Calculated properties

crystal; symmetry; system; theory; calculated band gap [eV]; expt.
CdSiP2; I-42d; -; DD-r2SCANH with spin-orbit coupling; 2.09; band gap = 2.2 eV (chalcopyrite, 0 K)
orthorhombic Tl3TaTe4; Pnma, No. 62; -; HSE06; 1.88; -
orthorhombic W9TeO30; Pmma, No. 51; start: r²SCAN; GW (G₀W₀@r2SCAN); 1.25; -
trigonal Ag2MgO2; P-3m1, No. 164; -; r2SCAN; 0.00; -
orthorhombic InBF4; Pnma, No. 62; -; HSE06; 5.26; -
monoclinic Li2Ba2SrCaSi2N6; Cc, No. 9; -; DD-r2SCANH with spin-orbit coupling; 3.33; -
tetragonal ordered Sr0.2Ca0.8O; I4/m, No. 87; -; HSE06; 5.17; -
trigonal Ni2MnRe2TeO14; P-31c, No. 163; -; r2SCAN+U+rVV10; 2.27; -
tetragonal KLaF4; I4_1/amd, No. 141; -; HSE06; 9.24; -
trigonal Na2Zn2Al7P9; P3m1, No. 156; -; HSE06; 1.26; -
trigonal CuScS2; P3m1, No. 156; -; HSE06; 1.86; band gap = 2.05 eV (powder, diffuse reflection spectroscopy)
SiNF; R3m; -; HSE06; 6.54; -
tetragonal Ca3Hf7C5O3N2; P4/mmm, No. 123; -; r2SCAN; 0.00; -
triclinic Y4Mg4ON2Se5BrF; P-1, No. 2; -; HSE06; 3.55; -
Mg2Zn2Ti3O10; C2/c; -; HSE06; 4.56; -
cubic PbI2; Fd-3m, No. 227; -; HSE06; 3.37; PbI2 (P-3m1): band gap = 2.3 eV
Ba14Ag14Sb13N; P3; -; HSEsol; 0.62; -
tetragonal RbZnSb; P4/nmm, No. 129; -; HSE06; 0.00; -
hexagonal SrCuP; P6_3/mmc, No. 194; -; HSE06; 0.35; -
NaLi2SF; I4/mcm; -; HSE06; 4.75; -
rhombohedral AuIn15Sn16O56; R-3m, No. 166; -; G0W0 with spin-orbit coupling; 1.98; -
TaNi4Al3; R-3m; -; r2SCAN; 0.00; -
orthorhombic Co2ZnB2; Cmmm, No. 65; -; r2SCAN; 0.00; -
hexagonal KBiO3; P6_322, No. 182; -; HSE06; 2.78; KBiO3 (phase not stated): band gap = 2.04 eV